compound; space group; method; result; observed
Y2C2HCl; C2/m; r2SCAN+rVV10; "density 4.05 g/cm³; cohesive energy 5.71 eV/atom; states at Fermi level 0.188 per eV per atom"; -
cesium lutetium tungsten oxide (Cs11Lu5W12O49); R3m, rhombohedral; r2SCAN; volume 20.2 Å³/atom; -
scandium bromide (ScBr2); P-3m1, trigonal; r2SCAN+rVV10; magnetic moment 0.00 μB/atom; -
BaCd2In2 intermetallic; I4/mmm, tetragonal; r2SCAN; "density 6.77 g/cm³; energy above competing phases 17 meV/atom; cohesive energy 2.22 eV/atom; states at Fermi level 0.46 per eV per atom"; -
rocksalt ScS; Fm-3m, cubic; r2SCAN; "phonon-limited resistivity at 300 K along the best direction in r2SCAN 33.06 μΩ cm; ratio of the highest to the lowest resistivity by direction in r2SCAN 1; phonon-limited resistivity at 77 K by Ziman's formula in r2SCAN 5.64 μΩ cm; rise of the phonon-limited resistivity with temperature at 300 K in r2SCAN 0.357 % per K; Drude lifetime of the electrons at 300 K in r2SCAN 3.3 fs; plasma energy in r2SCAN 6.70 eV"; -
Ruddlesden-Popper Sr2TiO4; -; GW (G0W0@r2SCAN); theoretical band gap 3.97 eV; band gap = 3.5 eV (powder, UV-Vis against BaSO4)
BaReH9; P63/mmc; r2SCAN; formation energy -0.35 eV/atom; -
ZnBr3Cl; C2/c; DD-RSH-CAM with spin-orbit coupling; theoretical excess of the least direct gap over the band gap by DD-RSH-CAM 0.00 eV; -